First-principles data

[B1WC] trigonal In3Al3P2As4 [P3m1, No. 156]: calculated band-gap energy = 1.51 eV
[rSCAN] CsLiZnSe2 [I-4m2]: electron effective mass m* = 0.22 mₑ
[GGA-PBEsol] SnSi5C6 [P3m1]: direction-averaged hole mass mh (harmonic mean) = 0.612 mₑ, Voigt–Reuss–Hill shear modulus = 155.9 GPa, E_VRH = 371.9 GPa, elastic constant C11 = 429.3 GPa, elastic constant C12 = 105.7 GPa
[PET-OMAD-S (machine-learned potential)] MgHg3S2Te2 [R3m]: E_form = -0.41 eV/atom
[r²SCAN] monoclinic Na2ZnHfSeS3 [Cm, No. 8]: crystal density = 3.731 g/cm³, average nearest-neighbor distance ⟨dNN⟩ = 2.478 Å, a = 7.971 Å, b = 7.883 Å, unit-cell edge length c = 7.623 Å, β (conventional cell) = 120.2 degrees
[r²SCAN] orthorhombic Mg2CdZnSe3S [Amm2, No. 38]: direction-averaged hole mass mh (harmonic mean) = 0.440 mₑ, maximum zone-centre vibrational frequency of the computational cell = 344.2 cm⁻¹, mixing enthalpy with respect to Amm2 Mg2CdZnSe4 and Amm2 Mg2CdZnS4 = -4.358 meV per atom
[LDA] orthorhombic Sc3AlSi2 [Immm, No. 71]: calculated band-gap energy = 0.00 eV
[LDA] orthorhombic Sc3Rh3Fe2CoCd3 [Imm2, No. 44]: near-Fermi-level density of states (DOS, window half-width ≈ 0.4 eV) = 1.025 states/eV per atom, DOS spin polarization near EF = -58.63 %, maximum spin magnetic moment on a single atom = 2.151 μB
[HSE] cubic MgIrSb [F-43m, No. 216]: calculated band-gap energy = 0.00 eV
[r²SCAN] Y2CoRu3P4 [C222]: near-Fermi-level density of states (DOS, window half-width ≈ 0.4 eV) = 0.470 states/eV per atom, maximum zone-centre vibrational frequency of the computational cell = 420.2 cm⁻¹, mixing enthalpy with respect to I4/mmm YCo2P2 and I4/mmm YRu2P2 = 39.50 meV per atom
[r²SCAN] h-MgO [P63/mmc], at 2 GPa: ΔV/V = -1.374 %
[LDA] trigonal Pb5CdSe3Te3 [P3m1, No. 156]: mean atomic volume = 28.5 Å^3/atom
[GGA-PBEsol] rhombohedral NaZr2AsTe2 [R-3m, No. 166]: near-Fermi-level density of states (DOS, window half-width ≈ 0.2 eV) = 0.312 states/eV per atom, Voigt–Reuss–Hill shear modulus = 30.44 GPa, E_VRH = 77.41 GPa, elastic constant C11 = 102.5 GPa, elastic constant C12 = 38.19 GPa, elastic constant C13 = 36.93 GPa
[GGA-PBEsol] trigonal Sc2O2Se [P-3m1, No. 164]: E_form = -3.02 eV/atom
[B3LYP] Na3CuAgAuC6 [Cm]: Voigt–Reuss–Hill shear modulus = 19.58 GPa, E_VRH = 50.25 GPa, maximum zone-centre vibrational frequency of the computational cell = 2048 cm⁻¹, mixing enthalpy with respect to C2/m Na3Ag2AuC6 and C2/m Na3Cu2AuC6 = 0.482 meV per atom, Hill-averaged Poisson ratio = 0.283, longitudinal sound speed in the polycrystalline material = 4.192 km/s
[GW (G0W0@r²SCAN)] tetragonal LiAlSe2 [I-42d, No. 122]: calculated band-gap energy = 4.59 eV [expt.: LiAlSe2 (Pna21): band gap = 3.6 eV (powder, optical band gap)]